Calculated properties

Crystal, Symmetry, Case, Method, Remark, Highest optical phonon frequency at Γ [cm⁻¹], lab value
orthorhombic BaAg2ZrTe4, Cmm2, under uniaxial strain of +3% in the [100] direction, SevenNet-l3i5 (machine-learned potential), without LO-TO splitting, 226, -
zinc blende HgSe, F-43m, under 1 GPa, DFT (PBE), without LO-TO splitting, 118, HgSe (F-43m) at ambient pressure: highest zone-centre phonon = 132 cm⁻¹ (far-infrared reflectivity)
SrCd2Sb2, P-3m1, -, DFT (PBE), without LO-TO splitting, 127, -
orthorhombic CdHg4Se5, Imm2, -, DFT (PBEsol), without LO-TO splitting, 183, -